DFT results

TbIrBi [P63mc] by r²SCAN -> incompressibility 99 GPa
NaLuSi2O4(OH)4 [P1] by r²SCAN+rVV10 -> density 4.39 g/cm3, energy of cohesion 5.34 eV atom⁻¹
MoP2O7 [C2], element: Li by r²SCAN+U -> average Li intercalation voltage 3.67 V, specific capacity Q at full Li insertion 97 mAh/g
Cu2WO4 [Fmm2] by r²SCAN with spin-orbit coupling -> valley splitting energy at the top of the valence band with the r2SCAN meta-GGA 0.000 meV
Fe2RhAu2 [I4/mmm] by r²SCAN -> density 13.54 g/cm3, formation energy ΔEcp relative to the most competing phases 105 meV atom⁻¹, energy of cohesion 4.33 eV atom⁻¹, density of states at the Fermi energy 0.68 per eV per atom
BaMnGe [Imm2] by a learned potential, on a structure that the potential relaxed and DFT didn't -> equilibrium volume V0 from ML force field relaxation only (no DFT relaxation) 29.85 Å³ per atom, MLFF formation energy E_form of the MLFF-optimised structure without DFT re-optimisation -0.318 eV atom⁻¹, machine-learned force field energy above the hull of competing phases (MLFF-optimised geometry, not optimised by DFT) 136 meV atom⁻¹ [experiment: BaMnGe (P4/nmm): volume = 26.93 Å³/atom (diffraction)]
Rb2CuCl4 [Cmce] by GGA-PBE -> calculated minimum direct band gap 0.48 eV
NiPtF6 [Fdd2] by GGA-PBE -> density 4.83 g/cm3, formation energy ΔEcp relative to the most competing phases 31 meV atom⁻¹, energy of cohesion 3.63 eV atom⁻¹ [experiment: NiPtF6 (LiSbF6 type, R-3): density = 6.35 g/cm³ (powder)]
Sr2FeOsO6 [Fm-3m] by r²SCAN -> largest atom-resolved magnetic moment 3.82 μ_B, μ0M 0.00 T
K2Pt [Fm-3m] by r²SCAN+rVV10 -> mean atomic volume 35 Å³ per atom
Ga2Zr5N3 [R-3m] by GGA-PBE -> magnetization M 0.0 μB/atom
Ba2CrPaO6 [P4/mbm], compare: structure by LDA -> volume V calculated within the local density approximation (LDA) 13.85 Å³ per atom, E_f (LDA) -3.234 eV atom⁻¹, maximum local magnetic moment (LDA) 2.20 μ_B